First-principles data

When Tc (phase not stated) is measured, the band gap is 0 eV (metallic, no gap). PW91 predicts that Tc (space group Fm-3m) has a computed E_gap of 0.00 eV. As measured, AlN (adamantine, P63mc) has a band gap of 6.2 eV (300 K). GW (G0W0 from LDA) gives layered hexagonal AlN (space group P63/mmc) a computed E_gap of 4.82 eV. WC gives V2NbN3 (space group P-6, hexagonal) a computed E_gap of 0.00 eV. HSE06@PBE predicts that Li2PtF6 (space group P42/mnm) (+3% biaxial strain in the (001) plane) has a computed E_gap of 4.67 eV. HSE06@PBE predicts that BaSrZr2O6 (space group P4/mmm, tetragonal) (P4/mmm site ordering, fraction of unlike pairs = 67%) has a computed E_gap of 5.13 eV. As measured, unstrained TiSe2 (P-3m1) has a band gap of 0.07 eV. LDA+SOC predicts that 1T-TiSe2 (biaxial ε_∥ = -0.8%, (0001) plane) has a computed E_gap of 0.00 eV. HSE06@PBE gives Sr6GaN5 (space group P6_3/mcm, hexagonal) a computed E_gap of 1.26 eV. HSE06@PBE gives CdZn7S6Te2 (space group P3m1, trigonal) a computed E_gap of 0.97 eV. vdW-DF-cx gives PtMnSTe (space group R3m, rhombohedral) a computed E_gap of 0.00 eV. In experiments on B4C (R-3m), the band gap is 2.1 eV (rhombohedral, 298 K, listed as direct). hybrid DFT (HSE06) predicts that rhombohedral B4C (space group R-3m) has a computed E_gap of 2.51 eV. PBE0@PBE gives Li4YTaO6 (space group C2) (+0.8% uniaxial strain along [100]) a computed E_gap of 6.59 eV. HSE06@PBE predicts that SnSi2 (space group I-4m2, tetragonal) has a computed E_gap of 0.74 eV. Experimentally, HfNiSn (F-43m) has a band gap of 0.49 eV (roughly, above 200 K, from the activation of conduction, on a single crystal). DFT-LDA predicts that HfNiSn half-Heusler (ε = -4.5% along [111], all other strain components zero) (remark: doubtful: the gap is so narrow that the bands may be crossed or inverted) has a computed E_gap of 0.13 eV. Experimentally, YBi2O4Cl (P4/mmm) has a band gap of 2.5 eV (powder, diffuse reflectance). PBE0@PBE predicts that YBi2O4Cl (space group P4/mmm) has a computed E_gap of 3.05 eV. DFT (PBE) gives PtInPb (space group Imma, orthorhombic) (same cell size and shape as PtCdPb) a computed E_gap of 0.00 eV. DFT (PBE) predicts that ZrGe3O8 (space group C222, orthorhombic) has a computed E_gap of 2.58 eV.